Computed values

crystal	symmetry	system	method	remark	result	expt.
MnFe$_4$PtNi$_2$ (010) surface	Cm	6.8 Å film	optPBE-vdW	doubtful: it includes the strain energy of another functional's geometry	specific surface energy 2.07 J/m²	-
Co$_2$WGe$_2$	Fmmm	-	DFT (r2SCAN)	-	density of states N(E) averaged over approximately E$_F$ ± 0.4 eV 0.743 states/eV per atom; G$_H$ 50.15 GPa; Young's modulus E in the Hill approximation 139.5 GPa; Poisson's ratio ν$_H$ in the Hill approximation 0.391; polycrystalline longitudinal elastic wave velocity v$_l$ 4.999 km/s; v$_t$ (polycrystal) 2.116 km/s	-
Y$_3$PtPd$_2$In$_3$ (10$\bar{1}$0) surface	P$\bar{6}$2m	13.1 Å film	hybrid DFT (HSE06)	doubtful: it includes the strain energy of another functional's geometry	specific surface energy 1.33 J/m²	-
MnCrF5	C2/c	Al substituting for Mn, 1 in 4	r²SCAN+rVV10	-	computed max. energy gap near E$_F$ 1.310 eV; computed HOMO-LUMO energy gap ΔE$_{HL}$ 0.112 eV	-
MnAl	Pm$\bar{3}$m	In-for-Mn substitution, 1 in 16	PBEsol+DMFT	-	largest lasting magnetic moment of any d shell in the paramagnetic regime 2.765 μ_B; maximum instantaneous local moment of a d shell 3.088 μ_B	-
Ta$_5$Ru$_6$Ni (001) surface	Immm	6.4 Å film	hybrid DFT (HSE06)	-	computed band gap 0.00 eV	-
Ca$_3$V$_2$O$_8$	C2/m	Fe-for-Ca substitution (site 1 of 2), 1 in 12	hybrid DFT (HSE06)	doubtful: the cell's symmetry or starting geometry may have kept it from a lower structure	computed max. energy gap near E$_F$ 3.075 eV; computed HOMO-LUMO energy gap ΔE$_{HL}$ 3.075 eV	undoped Ca3V2O8 (R3c): optical gap = 3.55 eV (powder, UV-vis diffuse reflectance onset)
TiCu$_4$ (100) surface	I4/m	5.8 Å film	hybrid DFT (HSE06)	-	computed band gap 0.00 eV	-
NiGaAlO$_4$	Imma	-	r²SCAN+rVV10	not the ground state	computed max. energy gap near E$_F$ 2.187 eV; computed HOMO-LUMO energy gap ΔE$_{HL}$ 2.187 eV	-
Fe5Si3	P63/mcm	Pt substituting for Fe (15-fold site), 1 in 20	DFT (PBEsol)	-	density of states N(E) averaged over approximately E$_F$ ± 0.4 eV 0.836 states/eV per atom; spin polarisation of the electronic states near the Fermi level -35.99 %; total spin magnetic moment of the cell 28.04 μ_B; largest atomic spin magnetic moment 1.818 μ_B	-
BaSr7Ti8O24	Pm-3m	neutral O vacancy (site 2 of 2), 40-atom cell, from the pure elements	SevenNet-l3i5 (machine-learned potential)	-	formation energy E$_f$ 4.89 eV	-
chalcopyrite CuGaTe2	I-42d	Bi substituting for Ga, 1 in 8	hybrid DFT (HSE06)	-	ΔE$_{sub}$ 1.67 eV	-
ScPtSn (11$\bar{2}$0) surface	P6$_3$mc	9.0 Å film	hybrid DFT (HSE06)	doubtful: it includes the strain energy of another functional's geometry	specific surface energy 1.44 J/m²	-
fergusonite LaNbO4	C2/c	Hf substituting for Nb, 1 in 4	r²SCAN+D3(BJ)	-	total spin magnetic moment of the cell 1 μ_B; largest atomic spin magnetic moment 0.277 μ_B	-
ScPd4Ga2Al	R-3m	(10-10) surface, 6.3 Å film	SOGGA	-	work function φ 3.98 eV	-
Zn5Te3Se2	C2	-	DFT (PBEsol)	-	mass density 5.637 g cm⁻³; nearest-neighbor distance averaged over all atoms 2.501 Å; unit cell dimension a 13.16 Å; b lattice parameter 5.892 Å; unit-cell edge length c 9.314 Å; lattice angle β of the conventional cell 135.0 degrees	-